Calculated properties

| Crystal | Symmetry | measured | Method | Remark | Formation enthalpy [eV atom⁻¹] |
|---|---|---|---|---|---|
| CaBe2P2 | P-3m1 | - | DFT-r2SCAN | - | -0.86 |
| HfPtSi | F-43m | - | DFT-PBEsol | - | -1.05 |
| C2HfTaV | No. 160 | - | DFT-PBEsol | - | -0.62 |
| TiHfCN | P4/mmm | - | DFT-PBEsol | - | -1.45 |
| osmium diselenide | No. 205 | formation enthalpy -28.7 kcal/mol (298 K) | DFT-PBEsol | - | -0.25 |
| CdZnS2 | P-4m2 | - | DFT-PBEsol | - | -0.70 |
| cubic antiperovskite IK3O | - | - | PBEsol+D3(BJ) | - | -1.49 |
| Ag2BaS2 | No. 139 | - | DFT-PBE | - | -0.95 |
| HfTiNbN3 | I4mm | - | DFT-PBEsol | - | -1.65 |
| Ga2InPSb2 | No. 119 | - | DFT-PBEsol | - | -0.10 |
| Ti3NbN4 | Pm-3m | - | DFT-PBEsol | - | -1.73 |
| vacancy-ordered double perovskite Rb2PtCl6 | Fm-3m | formation enthalpy -1245.6 kJ/mol, or -1.4344 eV/atom (298 K) | WC | - | -1.45 |
| As2BGa | No. 160 | - | revPBE | - | 0.04 |
| C2VW | No. 164 | - | LDA+SOC | - | -0.10 |
| AlCu3La2O6 | No. 12 | - | DFT-PBEsol | - | -2.18 |
| AsIn4P3 | No. 115 | - | DFT-PBE | - | -0.25 |
| HfMoN | No. 156 | - | PET-OMAD-S (machine-learned potential) | - | -0.89 |
| AuGeLu | No. 186 | - | DFT-r2SCAN | - | -0.83 |
| tetragonal caesium superoxide | - | formation enthalpy -286.2 kJ/mol (single crystal, 298 K) | DFT-r2SCAN | - | -0.82 |
| LiLuO2 | No. 141 | - | r2SCAN+rVV10 | doubtful: it includes the strain energy of another functional's geometry | -3.26 |
| Si3Sn | No. 115 | - | PET-OMat-S (machine-learned potential) | - | 0.13 |
| Al2Li3 | No. 166 | - | DFT-PBEsol | - | -0.18 |
| silver aluminum ditelluride | No. 122 | - | PET-OMAD-S (machine-learned potential) | - | -0.28 |
| A15 trivanadium silicide | - | formation enthalpy -185.6 kJ/mol (powder, calorimetry) | DFT-r2SCAN | - | -0.50 |